Calculated properties

[HSE] TaWAu8 [Cmmm]: calculated Eg = 0.00 eV
[GGA-PBEsol] TaNbPt2Au8 [C2/m]: calculated Eg = 0.00 eV
[HSE] Al2BPAs2 [P3m1]: calculated Eg = 1.13 eV
[r²SCAN+D3(BJ)] orthorhombic perovskite YInO3, biaxially strained by +1.6% in the (010) plane, cell otherwise fixed: calculated Eg = 3.26 eV; vs experimental value: unstrained YInO3 (P63cm): band gap = 3.8 eV (powder, diffuse reflectance edge)
[r²SCAN+D3(BJ)-ATM] ZnY2ScN [P4/mmm]: calculated Eg = 0.00 eV
[GGA-PBEsol] delafossite PdCoO2, -0.75% uniaxial strain parallel to [1-100]: calculated Eg = 0.00 eV; vs experimental value: unstrained PdCoO2 (delafossite, R-3m): band gap = 0 eV (metallic, no gap)
[DD-PBE0] TlTaF6 [R-3]: calculated Eg = 9.06 eV
[HSE] NbRuRhCu [Pmmm], same cell size and shape as NbRuNiCu: calculated Eg = 0.00 eV